Computed values

Ag2 Nb1 Zr3 (P4/mmm) / r²SCAN-L / E_f: 0.0 eV atom⁻¹
MgZn2F6 (P-31m), at 16 GPa / r²SCAN / lowest zone-center optical phonon frequency (negative if imaginary): 21.21 1/cm / ⟨ε∞⟩: 2.302 / directionally averaged long-wavelength refractive index: 1.517
Co1 Ni4 Pd1 (P3m1), +2.4% uniaxial strain along [11-20] / PET-OMat-S (machine-learned potential) (remark: without LO-TO splitting) / top zone-centre optical mode: 286 1/cm
AgBiSTe (R3m) / r²SCAN (remark: doubtful) / CBM effective mass: 0.23 m₀
ordered Zr₀.₅Ti₀.₅O₂ (C2), -1.5% biaxial strain in the (001) plane / r²SCAN / computed direct gap Eg,dir: 3.220 eV [measured: unstrained Zr0.5Ti0.5O2 (alloy, Pbcn): band gap 3.65 eV (diffuse reflectance at room temperature)]
quartz (SiO₂) (P3₂21) / PBEsol (remark: without LO-TO splitting) / top zone-centre optical mode: 1134 1/cm [measured: highest zone-centre phonon 1157 cm⁻¹ (1.5 K, infrared reflectivity fit)]
F6 In1 Na1 Sn1 (P312) / PBEsol (remark: without LO-TO splitting) / top zone-centre optical mode: 518 1/cm
Be4 O3 Te1 (P-43m) / SCAN+rVV10 / atomic volume: 10 Å3/atom
ordered Cd₀.₂₅Hg₀.₂₅Zn₀.₅S (Cm), at 4 GPa / GLLB-SC / computed direct gap Eg,dir: 2.169 eV
As1 Fr1 Na2 S4 (I-42m), +2.25% biaxial strain in the (100) plane, other dimensions held / PET-MAD-S 1.6 (machine-learned potential) / strain energy per atom: 4.579 meV/atom / half-trace of the in-plane stress tensor (compression negative): 1.047 GPa
Ga3P2Bi (P3m1) / PBEsol / density of states within about 0.2 eV of the Fermi energy: 0.166 states/eV per atom
Ba2InBiO6 (R-3) / WC / CBM effective mass: 0.73 m₀
Hf1 S1 Te1 (R-3m) / HISS / computed direct gap Eg,dir: 1.424 eV
As3 S1 Sc4 (Cmmm), +1% biaxial strain in the (001) plane / HISS / density of states within about 0.2 eV of the Fermi energy: 0.200 states/eV per atom / strain energy per atom: 2.561 meV/atom / half-trace of the in-plane stress tensor (compression negative): 2.044 GPa
Al1 Co1 Si1 (F-43m) / PBEsol / elastic stiffness coefficient c44: 61.74 GPa / Drude ħω_p (rms average over x, y and z): 6.733 eV / direction-averaged resistivity scaling figure of merit (ρ0λ): 6.945 10⁻¹⁶ Ω m² / Hill-averaged Poisson ratio: 0.333 / longitudinal sound velocity vl (polycrystalline): 7.106 km/s / aggregate shear-wave velocity VS: 3.557 km/s
rocksalt ZrC (Fm-3m), -3% biaxial strain in the (110) plane / LDA (remark: without LO-TO splitting) / top zone-centre optical mode: 557 1/cm [measured: unstrained ZrC (Fm-3m): zone-centre TO phonon 13 THz (zone-centre optical mode, TO and LO not distinguished)]